Calculated properties

compound	space group	case	functional	remark	result	experiment
cubic PdScAs	F-43m, #216	-	HSE06	-	computed band gap 0.77 eV	-
monoclinic Ta2Hf4K3N9	C2/m, #12	-	r2SCAN	-	average volume per atom 13.4 Å³ per atom	-
trigonal PbHg2Ti10B16	P3m1, #156	-	PBEsol	-	modulus of rigidity 134 GPa; elastic modulus 328 GPa	-
monoclinic CuLi13K2Si4O16	C2/m, #12	-	r2SCAN	-	density 2.64 g/cm3; ΔE vs. competing phases 27 meV/atom; cohesive energy Ec 4.94 eV atom⁻¹	-
orthorhombic Sc4Cs5O8	Cmmm, #65	-	r2SCAN+rVV10	-	modulus of rigidity 9 GPa; elastic modulus 22 GPa	-
GeSi7C8	F-43m	-	r2SCAN+rVV10	-	average volume per atom 10.5 Å³ per atom	-
trigonal Tl2RbI3	P-3m1, #164	-	r2SCAN	-	computed lowest direct bandgap 2.84 eV	-
RbY2CuS4	Cmcm	-	r2SCAN	-	computed band gap 1.23 eV	-
Tl4WTeO12	P321	-	r2SCAN+rVV10	-	K0 140 GPa	-
rhombohedral Al8Sc3Lu	R3m, #160	-	r2SCAN	-	rms Fermi velocity 4.48 10⁵ m/s; plasma frequency ωp along a 4.04 eV; Drude plasma frequency for E ∥ b 4.04 eV; unscreened plasma frequency along c 3.93 eV	-
cubic Ga4Mn (110)	Im-3m, #229	-	r2SCAN	on (110), nearest to Mn	r²SCAN barrier height Eb for dissociative chemisorption of gaseous H2 0.25 eV; r2SCAN transition-state energy for H2 dissociation 0.25 eV	-
orthorhombic Ni11Ge3Si3	Pmn2_1, #31	neutral Ni vacancy defect (Vac_Ni), nickel chemical potential at its upper limit	r2SCAN	-	formation energy E_f 0.70 eV	-
orthorhombic Sr3BaB8S16	P222, #16	-	r2SCAN	-	enthalpy of formation -1.10 eV atom⁻¹	-
tetragonal Al2BeY2O7	P-42_1m, #113	-	an estimate of Ce³⁺'s light (r2SCAN+U ΔSCF and a learned potential's force constants)	-	Ce(III) luminescence Stokes shift (est.) 0.34 eV; estimated bandwidth of each component of the Ce³⁺ emission doublet at room temperature 247 meV	-
rhombohedral Sb2Te3	R-3m, #166	-	r2SCAN+D4	-	weighted surface energy γ̄ (Wulff shape) 0.24 J/m²; relative area of the most exposed facet family in the Wulff construction 46 %; degree of flatness of the equilibrium particle shape 2.29; crystal elongation from the Wulff construction 1; sphericity Ψ of the equilibrium particle shape 0.84; E_form (5 nm NP) -0.061 eV atom⁻¹	-
monoclinic Ir2SnTe2S (001)	P2_1/c, #14	-	r2SCAN	-	adsorption energy of intact CH4 (r²SCAN) -0.13 eV	-
Bi9VO16	P4/n	-	r2SCAN	-	magnetization M 0.00 μ_B/atom	-
tetragonal AlSr4Ba2SiO9F	I-4, #82	-	r2SCAN	-	enthalpy of formation -3.29 eV atom⁻¹	-
orthorhombic V2CrO5 (023)	Cmcm, #63	-	r2SCAN	-	surface energy σ 0.91 J/m²	-
triclinic Li15CuNi4P8O32	P1, #1	-	r2SCAN+U	-	average volume per atom 10.8 Å³ per atom	-
tetragonal BiCa2Cs2Sb	P4/nmm, #129	-	r2SCAN+rVV10	-	average volume per atom 43.5 Å³ per atom	-
L10 PtFe (201)	P4/mmm, #123	-	r2SCAN	-	surface energy σ 2.16 J/m²	-
trigonal Mo6Ti30Na2CsN39	P-3, #147	-	r2SCAN	-	average volume per atom 10.1 Å³ per atom	-
orthorhombic SnBe2SiAs4	P222_1, #17	-	HSE06	-	computed band gap 1.36 eV	-
hexagonal CdS	-	-	DD-RSH-CAM	-	computed Eg (DD-RSH-CAM) 2.82 eV	band gap = 2.5 eV
Ba3AlO3NH2	Pnma	-	HSE06	-	computed band gap 4.57 eV	-
MnSiO3	C2/c	-	r2SCAN+U	-	magnetization M 0.00 μ_B/atom	-
OI-TiO2	Pbca	-	r2SCAN	-	enthalpy of formation -3.24 eV atom⁻¹	formation enthalpy = -941.8 kJ/mol (brookite, 298 K)
Ba4MnRh4Cu	P2/m	(001) surface	r2SCAN	-	work function Φ 2.28 eV	-
hexagonal Co16Ta3	P6_3/m, #176	double counting: fixed, kelvin: 600	r2SCAN+DMFT at 600 K with a fixed double counting	-	spectral weight on magnetic ions normalised to the total at the poorer edge of the DMFT energy gap, assigned 0 if there is no gap or a broad band sets it 0.00 %	-
hexagonal Nb14Sr5O28	P-6, #174	-	r2SCAN	-	weighted surface energy γ̄ (Wulff shape) 0.71 J/m²; relative area of the most exposed facet family in the Wulff construction 58 %; degree of flatness of the equilibrium particle shape 2.88; crystal elongation from the Wulff construction 1; sphericity Ψ of the equilibrium particle shape 0.76; E_form (5 nm NP) -2.661 eV atom⁻¹	-
MgMnCr5Te8	C2/m	-	r2SCAN	-	maximum atomic magnetic moment μ_max 4.39 Bohr magnetons; saturation magnetic polarisation Js 0.71 T; modulus of the electron spin polarization P(EF) 100 %; magnetic energy difference ΔE = E_other − EFM (lowest-energy other order) 8 meV per magnetic atom	-